First-principles data

In the lab, CuTaO3 (R-3c) shows a band gap of 2.23 eV (powder, diffuse reflectance). According to HSE06, CuTaO3 [R-3c] has a theoretical E_gap of 2.10 eV.
At the r2SCAN level, NaAuF2 [R-3m] shows a shear modulus G of 11.4 GPa and an elastic modulus of 31.6 GPa.
At the r²SCAN+rVV10 level, the (001) facet of mackinawite (iron(II) sulfide) shows a surface formation energy of 0.19 J/m2.
According to r2SCAN, Mg4Si [Pmmm] has a ρ of 1.88 g/cc, a decomposition energy (negative if stable) of 74 meV per atom, an energy of cohesion of 2.35 eV atom⁻¹ and a density of states at the Fermi energy of 0.22 per eV per atom.